Computed values

Nowotny phase NNb5Si3 by r2SCAN meta-GGA → formation energy per atom -0.86 eV/atom
Cd15Sc (space group No. 123) by r2SCAN meta-GGA → formation energy per atom -0.03 eV/atom
scheelite-type LuO4V (space group No. 88) by HSE06 hybrid DFT → formation energy per atom -3.05 eV/atom
Al2Ca4MgO14Si3 (space group No. 1) by r2SCAN meta-GGA → formation energy per atom -3.26 eV/atom
La4O4S3 (space group No. 38) by r²SCAN+rVV10 → formation energy per atom -3.19 eV/atom
O3SnZr (space group No. 148) by r²SCAN+rVV10 → formation energy per atom -2.71 eV/atom
Rh3S8 (space group No. 148) by r2SCAN meta-GGA → formation energy per atom -0.49 eV/atom
BaCo2NdO5 (space group No. 47) by r2SCAN meta-GGA → formation energy per atom -2.30 eV/atom
RbCN3H4 (space group No. 62) by r²SCAN+rVV10 → formation energy per atom -0.40 eV/atom
Al2Na7Sb5 (space group No. 11) by r²SCAN+rVV10 → formation energy per atom -0.51 eV/atom
MnFe14Co (space group R3m) by r2SCAN meta-GGA → formation energy per atom 0.00 eV/atom
Zn(NO3)2·2H2O (space group No. 14) by r²SCAN+D4 → formation energy per atom -0.82 eV/atom [experiment: formation enthalpy -264.94 kcal/mol for Zn(NO3)2(H2O)2 (298 K)]
Ga2SiTe (space group No. 122) by r2SCAN meta-GGA → formation energy per atom -0.20 eV/atom
cubic Sc2O3 (space group Ia-3), no spin by r2SCAN meta-GGA → formation energy per atom -3.86 eV/atom [experiment: Sc2O3 (Mn2O3 type, Ia-3): formation enthalpy -1908.6 kJ/mol, or -3.9563 eV/atom (298 K)]
NpO12Pu6 (space group No. 148) by r2SCAN meta-GGA → formation energy per atom -3.55 eV/atom
C3Y4 (space group No. 221), spin-paired calculation by r2SCAN meta-GGA → formation energy per atom -0.24 eV/atom
Ge2NiZr2 (space group No. 12) by DFT-LDA → formation energy per atom -0.89 eV/atom
GeNaNbO5 (space group No. 14) by r²SCAN+rVV10 → formation energy per atom -2.44 eV/atom
ilmenite-type CoO3Ti by r2SCAN meta-GGA → formation energy per atom -2.48 eV/atom [experiment: formation enthalpy -1208 kJ/mol (298 K, Kubaschewski's thermochemical tables)]
Pd5AuIn3 (space group P63/mcm) by r2SCAN meta-GGA → formation energy per atom -0.50 eV/atom
Cd7Hg8PtSe8Te8 (space group No. 1), spin-paired calculation by r²SCAN+rVV10 → formation energy per atom -0.33 eV/atom
Al16Co7Hf6 (space group No. 225) by r2SCAN meta-GGA → formation energy per atom -0.54 eV/atom
Cd12Hg24MgSe36 (space group No. 1), spin-paired calculation by r²SCAN+rVV10 → formation energy per atom -0.40 eV/atom
Ir2MnTa (space group No. 139) by r2SCAN meta-GGA → formation energy per atom -0.64 eV/atom